Simulation summary

compound & space group & system & theory & remark & result & measured \\
\hline
Cd1 Te4 Zn3 & Pm & - & PET-OMAD-S (machine-learned potential) & - & formation energy from the elements -0.39 eV atom⁻¹ & - \\
Si7Ge & P-43m & Sb substituting for Ge, 1 in 4 & WC & - & calculated energy gap between occupied and unoccupied states 0.000 eV & - \\
Hf2 Se6 Zr1 & P-3m1 & neutral selenium vacancy (V(Se)) (site 3 of 3), 36-atom cell & optB88-vdW & doubtful: the moment doesn't fit the electron count, so bands are partly filled on this k-mesh & total magnetization of the cell 1.692 μB; maximum local spin moment 0.384 μB & - \\
D03 triiron aluminide & - & (110) surface plane, 6.0 Å film & PBEsol & - & average nearest-neighbor distance 2.421 Å; film thickness measured between the outermost atomic centers 4.235 Å; shortest interatomic distance d_min 2.378 Å & - \\
Bi2 Sb4 Se6 Te3 & C2/m & - & PET-OMat-S+D3(BJ) (machine-learned potential) & - & formation energy from the elements -0.24 eV atom⁻¹ & - \\
vanadium carbide (VC) & - & (001) slab, about 8 Å thick & PBE & - & work function 4.19 eV & - \\
silicon (Si) & C2/m & neutral silicon vacancy (V(Si)) (site 4 of 4), 48-atom cell & HSE06 & doubtful: the step to a band edge, which was taken from another method's bands, may not hold here & calculated largest spacing between adjacent energy levels near the Fermi level 0.340 eV; calculated energy gap between occupied and unoccupied states 0.000 eV & undoped Si (diamond cubic, Fd-3m): band gap = 1.1 eV \\
Al2 Ni1 Ta1 & I-4m2 & - & revPBE & doubtful: it includes the strain energy of another functional's geometry & formation energy from the elements -0.19 eV atom⁻¹ & - \\
Cu2 Ga1 O4 Sc1 & P-3m1 & (11-20) surface plane, 7.7 Å film & PBEsol & - & electron affinity 3.43 eV & - \\
Al1 Ga2 N2 Sb1 & Cm & - & r2SCAN & doubtful: it includes the strain energy of another functional's geometry & formation energy from the elements -0.32 eV atom⁻¹ & - \\
BN & F-43m & (110) surface, 6.4 Å film & r2SCAN & - & calculated E_g^dir 3.177 eV & BN (hexagonal (layered), P63/mmc): smallest direct gap = 6.42 eV (film, 300 K, photocurrent excitation spectroscopy) \\
Mo1 Si4 W1 & C2/m & (100) surface plane, 11.8 Å film & WC & - & calculated band-gap energy 0.00 eV & - \\
2H-silicon carbide & - & (10-10) surface plane, 13.3 Å film, hydrogen-capped & PBE & - & VBM depth below vacuum 4.94 eV & - \\
Pb4 S3 Se1 & R-3m & (10-10) surface plane, 6.2 Å film & LDA & - & electron affinity 4.57 eV & - \\
N3 Na1 Si2 & Cmc21 & (110) surface plane, 9.5 Å film & HSE06@PBE & - & calculated E_g^dir 4.506 eV & - \\
Ba2 Hf1 O6 Zr1 & P4/mmm & substitutional indium impurity at the hafnium site (In(Hf)), 1 in 4 & PBE & - & calculated largest spacing between adjacent energy levels near the Fermi level 3.303 eV; calculated energy gap between occupied and unoccupied states 0.000 eV & - \\
rock-salt cadmium oxide & - & (110) surface plane, 11.8 Å film & PBE & - & work function 4.93 eV & - \\
Al1 Cu2 In1 O4 & P-3m1 & (10-10) surface plane, 8.0 Å film & PBEsol & - & γ_surf 0.64 J m⁻² & - \\
platinum disulfide (PtS2) & P-3m1 & freestanding sheet, 1 layer & HSEsol & - & calculated band-gap energy 2.69 eV & PtS2 (1T layered, P-3m1): band gap = 1.03 eV (few layers, film, 3.8 nm, 77 K, STS) \\
O4 Pb1 Sn3 & - & neutral lead vacancy (V(Pb)) in a sheet, 32-atom cell, from the pure elements & PBEsol & - & ΔE_f 2.49 eV & - \\
cesium aluminate (CsAlO2) & I41/amd & substitutional silicon impurity at the aluminum site (Si(Al)), under -1% of biaxial strain in the (001) plane, 1 in 8 & LDA & - & calculated largest spacing between adjacent energy levels near the Fermi level 4.382 eV; calculated energy gap between occupied and unoccupied states 0.000 eV & - \\
Ga2 Se1 Te1 & P3m1 & - & PBEsol+D3(BJ) & - & formation energy from the elements -0.37 eV atom⁻¹ & - \\
Ge2 Ni1 Pd1 & Pmn21 & (100) surface plane, 8.8 Å film & PBEsol & - & calculated band-gap energy 0.00 eV & - \\
C1 N1 Ta2 & P3m1 & (11-20) surface plane, 4.8 Å film & PET-OMAD-S (machine-learned potential) & - & γ_surf 1.75 J m⁻² & - \\
I6 La1 Y1 & R3 & - & SevenNet-l3i5+D3(BJ) (machine-learned potential) & - & V/N 42.6 Å^3/atom & - \\
Ge1 O4 Sn1 & I41/a & (001) surface plane, 10.9 Å film & HSE06@PBE & - & electron affinity 6.63 eV & - \\
La1 O1 S1 & Cmce & (110) surface plane, 10.7 Å film & PBEsol & - & electron affinity 1.82 eV & - \\
N4 Nb3 V1 & P-6m2 & (11-20) surface plane, 5.8 Å film & PBE & - & average nearest-neighbor distance 2.056 Å; film thickness measured between the outermost atomic centers 4.264 Å; shortest interatomic distance d_min 1.913 Å & - \\
rock-salt SrS & Fm-3m & (110) surface, 8.5 Å film & HSE06@PBE & - & electron affinity 1.75 eV & - \\
Co1 Fe3 Ni1 Pd1 & Amm2 & - & PBEsol & - & density of states N(E) averaged over approximately E_F ± 0.2 eV 0.858 states/eV per atom; degree of spin polarisation around E_F -53.05 %; maximum local spin moment 2.772 μB & - \\
quartz (silica) & P3221 & - & LDA & - & V/N 11.4 Å^3/atom & volume = 12.56 Å³/atom (diffraction) \\
Al2 As1 Ga2 P3 & Cm & - & HSE06@PBE & - & calculated band-gap energy 2.09 eV & - \\